Heusler MnPd2In, -1.5% biaxial strain in the (001) plane | WC | net magnetic moment 1.1 μB per atom
VRh2Sn (space group I4/mmm) | LDA | density of states within about 0.4 eV of the Fermi level 0.927 states/eV per atom | spin polarisation near the Fermi level 52.75 % | largest spin moment on one atom 1.158 μB
NaYOsH6 (space group F-43m) | PBEsol (remark: without LO-TO splitting) | highest zone-center phonon frequency 1965 cm⁻¹
RbO4Cl (space group I-42m) | PBEsol (remark: without LO-TO splitting) | highest zone-center phonon frequency 1084 cm⁻¹
ZrSi2C3 (space group Imm2) | HSE06 | lowest optical phonon at the zone centre (negative if imaginary) 176.2 cm⁻¹
WN (space group Pm-3m) | PET-OMAD-S (machine-learned potential) (remark: without LO-TO splitting) | highest zone-center phonon frequency 627 cm⁻¹
NaMgCuF6 (space group P312) | HISS | net magnetic moment 0.2 μB per atom
ZnHfF6 (space group R-3), on the lattice of ZnTiF6 | DD-r2SCANH+SOC | calculated smallest direct gap 12.63 eV
α-Ti (space group P63/mmc), +1% uniaxial strain along [11-20] | r2SCAN+rVV10 | density of states within about 0.2 eV of the Fermi level 0.931 states/eV per atom | mean Fermi velocity 3.127 10⁵ m/s | energy relative to the unstrained cell 0.519 meV/atom | uniaxial stress, positive in tension 1.394 GPa
AuHg2AlS4 (space group I-42m) | PET-OMat-S+D3(BJ) (machine-learned potential) (remark: without LO-TO splitting) | highest zone-center phonon frequency 419 cm⁻¹
TaW2N3 (space group R32) | PBEsol (remark: without LO-TO splitting) | highest zone-center phonon frequency 560 cm⁻¹
Zr2Ir3Cd2 (space group R-3m), +2.4% uniaxial strain along [1-100] | HSEsol | calculated band gap 0.0 eV
GaAl2P2As (space group P3m1) | r2SCAN | volume 21 Å³ per atom
AlPSiS (space group P3m1) | r2SCAN+rVV10 | volume 21 Å³ per atom
ZnS (space group P63mc), +0.5% uniaxial strain along [1-100] | PBEsol | volume 19 Å³ per atom [experiment: unstrained ZnS (16-layer polytype, P63mc): volume = 19.78 Å³/atom (diffraction)]
NaLi2P (space group R3m) | B3PW91 | calculated smallest direct gap 1.651 eV
Rh (space group R-3m) | PET-OMAD-S (machine-learned potential) | volume 13 Å³ per atom [experiment: Rh (Fm-3m): volume = 13.75 Å³/atom (diffraction)]
Mg2AsP7 (space group P1) | PBEsol | bulk modulus 60 GPa
RhAsSe (space group Pmn2_1) | MACE-MPA-0+D3(BJ) (machine-learned potential) | volume 18 Å³ per atom
Rb4AuI2Cl (space group P2/m) | PBEsol (remark: doubtful) | mean electron effective mass 0.74 electron masses
Hf2Zr2CN3 (space group Cmmm) | PBEsol (remark: without LO-TO splitting) | highest zone-center phonon frequency 627 cm⁻¹
HfAuAg2 (space group I4/mmm) | LDA (remark: doubtful: it includes the strain energy of another functional's geometry) | formation energy -0.2 eV per atom
In5GaS8 (space group I-4), +2% uniaxial strain along [110] | r2SCAN | lowest optical phonon at the zone centre (negative if imaginary) 28.62 cm⁻¹
Nb3WB4 (space group Cm) | optB88-vdW | density of states within about 0.2 eV of the Fermi level 0.295 states/eV per atom
CuAl4 (space group R-3m) | HSE06 | density of states within about 0.2 eV of the Fermi level 0.302 states/eV per atom
Ag5Al3 (space group P4/mmm) | HSE06 | density of states within about 0.2 eV of the Fermi level 0.217 states/eV per atom
In4BP3Sb2 (space group Cm) | HSE06 | volume 26 Å³ per atom
TeSbBr (space group P3m1) | RPA@r2SCAN | formation energy -0.4 eV per atom
Sc2In2AlN5 (space group R-3m) | PBEsol | lowest optical phonon at the zone centre (negative if imaginary) 94.43 cm⁻¹ | mean electronic relative permittivity 8.898 | mean lattice thermal conductivity at 300 K 8.179 W/(m K) | lattice thermal conductivity across the c axis at 300 K 9.169 W/(m K) | lattice thermal conductivity along the c axis at 300 K 6.199 W/(m K) | mean lattice thermal conductivity at 300 K with a single isotope of each element 8.185 W/(m K)
VRhSn (space group F-43m) | PET-MAD-S 1.6+D3(BJ) (machine-learned potential) (remark: without LO-TO splitting) | highest zone-center phonon frequency 231 cm⁻¹
Zr2AgCu (space group P4mm) | HSE06 | density of states within about 0.2 eV of the Fermi level 0.476 states/eV per atom | mean Fermi velocity 5.424 10⁵ m/s
Sc2In2YN5 (space group R3m) | r2SCAN | formation energy -1.2 eV per atom